Simulation summary

Cu2FeGeS4 (space group I-42m) was studied in DFT (PBE) (remark: not the ground state), where its DOS within ~0.4 eV of EF equals 0.319 states/eV per atom, its spin polarization near the Fermi level equals -48.62 % and its maximum local spin moment equals 2.993 Bohr magnetons. Experimentally, it has an ordered moment of 3.5 μB (for Fe, give or take 0.3, at 4.2 K, by neutron diffraction, on a powder). MgZnAl8Hf2N12 (space group Cm) was studied in hybrid DFT (HSE06), where its calculated electronic band gap equals 4.81 eV. Within PBEsol+D3(BJ), H_i (q = 0) in NaAlSi (space group P4/nmm) (under +0.75% of biaxial strain in the (001) plane, 24-atom cell, from the pure elements) (remark: doubtful: it includes the strain energy of another functional's geometry) is found to have a formation energy E_f of 0.36 eV. B1 HfN was studied in DFT (PBE), where its cell volume per atom equals 11.7 Å³ per atom. When it is measured, the volume is 11.53 Å³/atom (diffraction). Within DFT (PBE), the ZrSiO4(100) surface (space group I-4m2) (5.6 Å film) is found to have an IP of 5.84 eV. A 2D slab of tetradymite-type Sb2SeTe2 (2 layers) was studied in rSCAN, where its electron affinity (EA) equals 4.33 eV. The (100) surface of NiCu2 (space group Immm) (5.0 Å film) was studied in PET-OMat-S (machine-learned potential), where its surface energy equals 1.96 J/m². The (010) surface of PbZnS2 (space group Cm) (7.6 Å film) was studied in RPBE (remark: doubtful: the cells may differ in a second way, such as a distortion that only some of them made, so their differences needn't come from the stated change), where its electron affinity (EA) equals 3.00 eV. A 2D slab of HfTiS6 was studied in DFT (r2SCAN), where its maximum zone-centre phonon frequency ω_max of the modelled cell equals 578.8 cm^-1 and its E_mix (reference: HfS3 and TiS3 sheets of the same type) equals 9.940 meV per atom. Within DFT-LDA, MnCoAlIn (space group Imma) is found to have a calculated electronic band gap of 0.00 eV. Bi_Pb in Pb2ZrTiO6 (space group P4mm) (1 in 6) was studied in DFT (PBE) (remark: doubtful), where its net μ_spin per cell equals 0.000 Bohr magnetons and its maximum local spin moment equals 0.000 Bohr magnetons. Ni_Pt in PtCuAsS2 (space group Cmc21) (1 in 6) was studied in MACE-MPA-0 (machine-learned potential), where its substitution energy equals 0.68 eV. Within DFT (PBE), Bi_Sn in SnSiC2 (space group P63mc) (12.5% Bi) (remark: doubtful: the moment doesn't fit the electron count, so bands are partly filled on this k-mesh) is found to have a net μ_spin per cell of 0.562 Bohr magnetons and a maximum local spin moment of 0.137 Bohr magnetons. Si_Sc (next to 1 Sb, 1 Sc and 7 Te) in Sc2Sb2SeTe5 (space group Cm) (1 in 6) was studied in DFT (PBEsol), where its cell parameter a equals 14.50 angstrom, its cell parameter along the b axis equals 3.977 angstrom, its unit cell dimension c equals 9.974 angstrom, its average distance from the impurity site to the 9 nearest atoms equals 3.256 angstrom and its relative change in volume per atom equals 6.159 %. In4GaSb5 (space group R3m) was studied in SevenNet-l3i5 (machine-learned potential), where its C44 equals 11.44 GPa. Within DFT (r2SCAN), cubic GaN is found to have a cell parameter a of 4.498 angstrom, a density ρ of 6.112 g cm⁻³, a mean NN distance of 1.948 angstrom and an average distance from N to its 4 nearest neighbors of 1.948 angstrom. Experimentally, GaN (F-43m) has a = 4.5 Å (cubic) and a density of 6.095 g/cm³ (zincblende).